crystal & space group & case & method & remark & result & experiment \\
\hline
SnGeSi & Imm2 & - & SevenNet-l3i5 (machine-learned potential) & without LO-TO splitting & top optical phonon 437 cm⁻¹ & - \\
Ca$_2$AuCu & P4/mmm & - & MACE-MPA-0 (machine-learned potential) & without LO-TO splitting & top optical phonon 173 cm⁻¹ & - \\
BaB$_2$GeO$_6$ & R$\bar{3}$ & - & DD-RSH-CAM & - & computed smallest direct gap 8.874 eV & - \\
TaFeRh$_2$ & P4/mmm & lattice parameters set to TaRuRh$_2$ values & DFT (PBEsol) & - & mean distance to the nearest neighbour 2.711 Å; mean distance from the Fe site to its 12 nearest neighbours 2.721 Å & - \\
BaTa2As2O11 & R-3m & - & r²SCAN+D3(BJ) & without LO-TO splitting & top optical phonon 1074 cm⁻¹ & - \\
Hg2ZnSeTe2 & Cm & - & HSEsol & - & computed band gap 0.33 eV & - \\
Zn$_7$S$_4$Se$_3$ & R3m & - & DFT (PBEsol) & - & volume 20.5 Å³ per atom & - \\
Sr2Cd4AlInSi2 & C2 & at 1 GPa & DFT (PBEsol) & without LO-TO splitting & top optical phonon 328 cm⁻¹ & - \\
strontium aluminum tantalate & C2/m & - & MACE-MPA-0 (machine-learned potential) & - & shear modulus (Hill average) 96.79 GPa; Young's modulus (Hill average) 241.8 GPa; Poisson's ratio (Hill average) 0.249; longitudinal speed of sound in a polycrystal 6.651 km/s; transverse speed of sound in a polycrystal 3.844 km/s; elastic Debye temperature 552.6 K & - \\
CsSnF2Br & Cm & +0.75% uniaxial strain along [010] & DFT (PBEsol) & - & longest distance from Sn to its first shell of neighbours 2.060 Å; mean transverse strain -0.095 % & - \\
Pb4CoCuAg2N2 & I4/mmm & - & hybrid DFT (HSE06) & without LO-TO splitting & top optical phonon 959 cm⁻¹ & - \\
B19 TiPd & Pmma & - & DFT (PBEsol) & without LO-TO splitting & top optical phonon 247 cm⁻¹ & - \\
ordered Na$_{0.5}$Li$_{0.5}$SnI$_3$ & R3 & - & hybrid DFT (HSE06) & - & lowest optical phonon at the zone centre (negative if imaginary) 30.12 cm⁻¹ & - \\
MoCuNi$_2$ & I4/mmm & - & hybrid DFT (HSE06) & - & energy of formation 0.25 eV per atom & - \\
MnCo5Sb & P4/mmm & - & hybrid DFT (HSE06) & - & net moment 1.85 μB per atom & - \\
BaCaAuSb & F$\bar{4}$3m & - & PBEsol+D3 & - & mean electron mass 0.12 electron masses & - \\
K$_2$CdZrO$_4$ & I$\bar{4}$ & - & DFT (PBEsol) & without LO-TO splitting & top optical phonon 710 cm⁻¹ & - \\
LaScS$_2$ & R$\bar{3}$m & - & DFT (PBEsol) & - & energy of formation -2.11 eV per atom & - \\
Zr$_3$Te$_5$Se & R3 & - & r²SCAN+D3(BJ) & without LO-TO splitting & top optical phonon 225 cm⁻¹ & - \\
In$_2$Al$_2$N$_3$Sb & Pm & - & PET-OMat-S (machine-learned potential) & - & lowest optical phonon at the zone centre (negative if imaginary) 65.22 cm⁻¹ & - \\
copper & Fm$\bar{3}$m & - & DFT (r2SCAN) & - & lattice constant a 3.576 Å; density 9.231 g/cm³; mean distance to the nearest neighbour 2.529 Å; shortest distance from Cu to another atom 2.529 Å & a = 3.608 Å (fcc, polycrystal, electrodeposited, 99.8% pure), density = 8.96 g/cm³ (fc cubic, 293 K) \\
beta-tellurium(VI) oxide & - & biaxially strained by +2.4% in the (0001) plane & HLE17 & - & computed band gap 1.46 eV & unstrained TeO3 (VF3-type rhombohedral (phase I, beta-TeO3), R-3c): band gap = 3.25 eV (powder) \\
wurtzite gallium(III) phosphide & - & at 0.5 GPa & DFT (r2SCAN) & - & computed smallest direct gap 1.756 eV & GaP (P63mc): band gap = 2.19 eV (nanostructure, film, 10 K, photoluminescence excitation) \\
SrYPt$_2$Zn$_2$ & P$\bar{3}$m1 & - & revTPSS & - & volume 21.1 Å³ per atom & - \\